1. Ta₃Au (space group P4/mmm, #123): DFT-LDA volume 17.1 Å³ per atom [observed: Ta3Au (Pm-3n): volume 17.78 Å³/atom (diffraction)]
2. Al2SbAs (space group Cmmm), 1 + 1 superlattice: r2SCAN meta-GGA direction-averaged hole mass mh (harmonic mean) 0.360 m₀, median ħω of optical transitions 4.341 eV
3. CoPd3 (space group P63/mmc): r2SCAN meta-GGA net spin moment 0.79 μB/atom [observed: CoPd3 (phase not stated): saturation moment per atom 0.84 μB]
4. AmOCl (space group P4/nmm, #129): LDA+U net spin moment 2.00 μB/atom
5. Ti₂TaMoCu₂ (space group P4mm, #99), superlattice with a 1 + 1 repeat: EAM (force field) Hill shear modulus 51.79 GPa, E_VRH 136.5 GPa, highest Gamma-point phonon wavenumber of the calculated cell 248.5 cm^-1, VRH Poisson's ratio 0.318, speed of sound (longitudinal, polycrystalline) 4.678 km s⁻¹, transverse acoustic velocity vT in polycrystalline form 2.419 km s⁻¹
6. CoPdMnNi (space group R-3m), 4 + 4 superlattice: SevenNet-l3i5 (machine-learned potential) volume 12.1 Å³ per atom
7. Zr₂CuRh (space group Cmmm, #65), superlattice with a 2 + 2 repeat: DFT (PBEsol) D(E) averaged from about 0.4 eV below to about 0.4 eV above EF 0.901 states/eV per atom, degree of spin polarisation around EF -0.18 %, largest single-site spin moment (m_max) 0.021 μ_B
8. TaPd (space group P4/nmm, #129): MVS D(E) averaged from about 0.4 eV below to about 0.4 eV above EF 0.534 states/eV per atom
9. Ba2CaIn2Sb4 (space group C2/m): r2SCAN meta-GGA calculated energy gap 0.00 eV
10. SnPbO2 (space group Pm), 3 + 3 superlattice: rev-vdW-DF2 direction-averaged hole mass mh (harmonic mean) 1.798 m₀
11. CoPdSi₂ (space group P2₁/m, #11), superlattice with a 1 + 1 repeat: MACE-MPA-0 (machine-learned potential) Debye temperature from elastic constants 440.0 K
12. NiPtO₄ (space group P3̄m1, #164), superlattice with a 2 + 2 repeat: rVV10 (remark: doubtful: the gap is so narrow that the bands may be inverted) direction-averaged hole mass mh (harmonic mean) 2.210 m₀